We ran SevenNet-l3i5 (machine-learned potential) on GeSi5 [Cmc21] and found that its heat of formation is 0.1 eV/atom.
We ran DFT-PBEsol on CsAu3Se2 [P-3m1, trigonal] (-2.25% biaxial strain in the (10-10) plane) and found that its ΔE vs. the undeformed cell is 1.472 meV/atom and its mean in-plane normal stress in the tension-positive convention is -0.371 GPa.
We ran PET-OMat-S+D3(BJ) (machine-learned potential) on BaCa2PAs [P4mm, tetragonal] and found that its bulk modulus K is 28 GPa.
We ran DFT-PBEsol on RuIrGeSi [P4mm, tetragonal] and found that its elastic stiffness constant C13 is 192.0 GPa, its elastic stiffness constant C33 is 318.8 GPa, its elastic stiffness constant C44 is 34.58 GPa, its Poisson's ratio (Voigt–Reuss–Hill average) is 0.382, its longitudinal wave speed cL in a polycrystal is 5.144 km s⁻¹ and its shear sound speed (polycrystalline) is 2.250 km s⁻¹.
We ran DFT-PBEsol on B2CS [R3m, rhombohedral] (-2.4% biaxial strain in the (11-20) plane) and found that its cell volume per atom is 9 Å³/atom.
We ran DFT-PBE on NbSbO5 [Cc, monoclinic] and found that its calculated band-gap energy is 2.1 eV.
We ran GW (G0W0 from PBE) on cubic ZrO2 and found that its calculated band-gap energy is 4.8 eV. As measured, it has a band gap of 5.8 eV (cubic fluorite, indirect).
When In2AlAs2Sb [P3m1] (-0.8% biaxial strain in the (0001) plane) is calculated with DFT-PBEsol, the out-of-plane strain normal to (0001) is 0.485 %.
We ran LDA (VWN) on Ni4N [Pm-3m] (-1% biaxial strain in the (110) plane) and found that its magnetization M is 0.2 μ_B/atom.
When Pd2GaSb [Pmn2_1, orthorhombic] is calculated with DFT-PBEsol, the electronic DOS in a window of about ±0.2 eV centered on the Fermi energy is 0.289 states/eV per atom.
We ran PET-OMat-S (machine-learned potential) on Ta2Nb2WC5 [R-3m, rhombohedral] and found that its heat of formation is -0.4 eV/atom.
When AlPS4 [P-42c] (+2% biaxial strain in the (001) plane) is calculated with HSE06@PBE, the calculated band-gap energy is 3.5 eV.
When Hf2WTiO8 [Cmm2, orthorhombic] (-3.6% uniaxial strain along [001]) is calculated with DFT-PBEsol, the electronic DOS in a window of about ±0.4 eV centered on the Fermi energy is 0.384 states/eV per atom, the spin polarization near EF is 39.26 %, the maximum local spin moment is 0.837 Bohr magnetons, the ΔE vs. the undeformed cell is 15.44 meV/atom and the uniaxial tensile stress (negative in compression) is -10.80 GPa.
We ran DFT-PBE on Ag2Cl [P-3m1, trigonal] and found that its Debye temperature from elastic wave velocities is 165.1 K.
When MnP-type FeAs (-1.5% biaxial strain in the (001) plane) is calculated with DFT-PBEsol, the cell volume per atom is 13 Å³/atom. As measured, unstrained FeAs (Pnma) has a volume of 13.82 Å³/atom (diffraction).
When lautite (CuAsS) (-1% biaxial strain in the (010) plane) is calculated with DFT-r2SCAN, the longest S bond length in the first coordination shell is 2.281 Å and the out-of-plane strain normal to (010) is 0.891 %.